Computed values

compound & space group & method & remark & result & measured \\
\hline
Sr3PbBr6Cl2 & C2/m & r2SCAN shifted to the HSE06 gap+SOC & - & refractive index at long wavelengths 1.84; electronic permittivity 3.38; refractive index at 589 nm 1.89; birefringence at long wavelengths 0.049; birefringence at 589 nm 0.054; Abbe number 20 & - \\
La$_2$Ir$_2$AsPO$_2$ & P4mm & r2SCAN & - & nearest neighbours (Ir–P) 2.35 Å; nearest neighbours (La–O) 2.36 Å; nearest neighbours (Ir–As) 2.49 Å & - \\
C$_{16}$H$_{32}$N$_6$NiO$_{14}$ & P$\bar{1}$ & r2SCAN+rVV10 & - & electron density of states mass 8.8 m_e; effective density of conduction states at 300 K 6.5e+20 per cm³; distance to the next conduction band of its spin 0.07 eV; distance to the conduction bottom of the other spin 0.01 eV; hole density of states mass 12 m_e; effective density of valence states at 300 K 9.9e+20 per cm³ & - \\
DyAl$_3$C$_3$ & P6$_3$/mmc & r2SCAN shifted to the HSE06 gap & - & refractive index at 589 nm (across c) 3.49; refractive index at 589 nm (along c) 3.70 & - \\
Sr$_2$PdAu$_3$ & Pmm2 & r2SCAN & metallic, and in good metals electrons carry most of the heat & bulk over shear modulus 3.33; longitudinal sound speed 2.94 km/s; transverse sound speed 1.36 km/s; mean sound speed 1.54 km/s; Debye temperature 156 K; minimum lattice thermal conductivity 0.37 W/(m K) & - \\
Ti$_4$TaMn & C2/m & r2SCAN & - & elastic constant (C11) 257 GPa; elastic constant (C12) 117 GPa; elastic constant (C13) 95.4 GPa; elastic constant (C22) 238 GPa; elastic constant (C23) 97.5 GPa; elastic constant (C33) 247 GPa & - \\
GdHSe & P$\bar{6}$m2 & HSE06 & - & calculated least direct gap 2.88 eV & - \\
Li3Sn2Cl7 & Cmc21 & r2SCAN & - & energy above hull 40 meV/atom; cohesive energy 3.26 eV/atom; density 2.90 g/cm³; formation energy with spin-orbit coupling -1.562 eV/atom & - \\
CuCoGaO$_4$ & Imma & HSE06 & - & calculated least direct gap 1.64 eV & - \\
strontium oxyorthosilicate & P4/ncc & r2SCAN & - & elastic constant (C11) 115 GPa; elastic constant (C12) 3.3 GPa; elastic constant (C13) 53.9 GPa; elastic constant (C33) 156 GPa; elastic constant (C44) 64.7 GPa; elastic constant (C66) 46.7 GPa & - \\
RuP$_2$O$_7$ & P$\bar{1}$ & r2SCAN & - & mean Bader charge (Ru) 2.07 e; mean Bader charge (P) 3.88 e; mean Bader charge (O) -1.41 e & - \\
SrIr$_2$Zn$_2$B & P4/mmm & r2SCAN & - & plasma frequency 3.96 eV; rms Fermi velocity 5.28 ×10⁵ m/s; resistivity times mean free path 17.5 ×10⁻¹⁶ Ω m²; lowest plasma frequency 3.61 eV; highest plasma frequency 4.13 eV; resistivity times mean free path along best axis 15.9 ×10⁻¹⁶ Ω m² & - \\
Rb$_3$Tm$_2$Cu$_4$Br$_{13}$ & Pn$\bar{3}$ & r2SCAN+rVV10 & - & field gradient Vzz (Rb) 2.03 ×10²¹ V/m²; field gradient's asymmetry (Rb) 0.78; quadrupole coupling size (Rb) 6.56 MHz; highest NQR line (Rb) 3.60 MHz; field gradient Vzz (Cu) 0.067 ×10²¹ V/m²; field gradient's asymmetry (Cu) 0.00 & - \\
RbBeMnS$_3$ & Cmcm & HSE06 & - & calculated least direct gap 1.20 eV & - \\
BaSrAgIn & Amm2 & r2SCAN & - & states at the Fermi level 0.81 per eV per atom & - \\
C$_{16}$H$_{12}$Cu$_2$HgI$_4$N$_2$S & C2/c & r2SCAN+rVV10 & - & formation energy -0.02 eV per atom & - \\
Zr$_4$FeGa & P4/mcc & r2SCAN & - & elastic constant (C11) 165 GPa; elastic constant (C12) 88.3 GPa; elastic constant (C13) 78.7 GPa; elastic constant (C33) 164 GPa; elastic constant (C44) 48.6 GPa; elastic constant (C66) 18.2 GPa & - \\
Bi2PdF8 & C2/m & r2SCAN+rVV10 & - & energy above hull 61 meV/atom; cohesive energy 3.78 eV/atom; density 7.91 g/cm³; formation energy with spin-orbit coupling -2.162 eV/atom & - \\
KWO$_2$F$_3$ & Imma & r2SCAN+SOC & - & valence spin splitting 0.00 meV; valence spin splitting coefficient α 0.00 eV Å; conduction spin splitting 0.00 meV; conduction spin splitting coefficient α 0.00 eV Å & - \\
YPdGe3 & Cmmm & r2SCAN & - & states at the Fermi level per eV per atom of its element (Y 4d) 0.43; states at the Fermi level per eV per atom of its element (Pd 4d) 0.12; states at the Fermi level per eV per atom of its element (Ge 4s) 0.032; states at the Fermi level per eV per atom of its element (Ge 4p) 0.17 & - \\
Hg$_2$BrF$_2$ & P$\bar{1}$ & HSE06 & - & calculated least direct gap 3.01 eV; calculated band gap with spin-orbit coupling 2.77 eV; calculated least direct gap with spin-orbit coupling 2.98 eV & - \\
rock-salt RbH & Fm-3m & HSE06 & - & calculated band gap 3.90 eV & band gap 4.91 eV (powder, optical transmission) \\
PdV$_2$S$_4$ & P$\bar{1}$ & r2SCAN & - & Neel temperature 168 K; mean field temperature 404 K; Curie Weiss temperature 2.2 K; magnon bandwidth 184 meV; fastest magnon speed 33 km/s; slowest magnon speed 5.6 km/s & - \\
TlUCl$_4$ & C2/c & r2SCAN+U & - & electrons per atom (filled shells, Tl 6s) 2.0; band centre from the valence band top (filled shells, Tl 6s) -4.56 eV; electrons per atom (filled shells, Tl 6p) 0.6; electrons per atom (filled shells, U 6d) 1.9; electrons per atom (filled shells, U 5f) 3.0; band centre from the valence band top (filled shells, U 5f) -0.62 eV & - \\